First-principles data

| Crystal | Space group | System | measured | Theory | Remark | Average volume per atom [Å3/atom] |
|---|---|---|---|---|---|---|
| InGaAlN3 | #156 | - | - | DFT (r2SCAN) | - | 12.4 |
| CdTlSbTe | R3m | - | - | PET-OMat-S (machine-learned potential) | - | 38.1 |
| WVC2 | #174 | - | - | MS-PBEl | - | 10.6 |
| ordered GaI0.5Br1.5 | #8 | - | - | rVV10 | - | 34.6 |
| Rb2HfCl2I4 | #12 | - | - | hybrid DFT (HSE06) | - | 40.4 |
| Bi2SO6 | #68 | - | - | r2SCAN+D3(BJ)-ATM | - | 13.2 |
| ScAl2Si2 | #164 | - | - | r2SCAN-L | - | 18.3 |
| NbRh2Zn | #123 | - | - | vdW-DF2 | - | 16.1 |
| Mg2Hf2Ti | #139 | - | - | WC | - | 20.7 |
| Na2RhO2F | #164 | - | - | DFT (PBEsol) | - | 11.2 |
| ScAlGa | #63 | - | - | hybrid DFT (HSE06) | - | 18.3 |
| cubic thallium hexafluorosilicate | - | - | - | PET-OMAD-S (machine-learned potential) | - | 16.6 |
| barium carbonate (BaCO3) | #160 | (0001) biaxial strain, ε = +1% | unstrained BaCO3 (Pnma): volume 15.23 Å³/atom (diffraction) | r2SCAN+rVV10 | doubtful: it relaxed to a cell whose proportions differ from the given one's by over 8% | 14.3 |
| Mn3Pb | #194 | - | - | vdW-DF2 | - | 16.6 |
| B2NP | R3m | +1.5% biaxial strain in the (10-10) plane | - | WC | - | 9.1 |
| BaSr2CdTe4 | Cmmm | - | - | DFT (PBEsol) | - | 35.2 |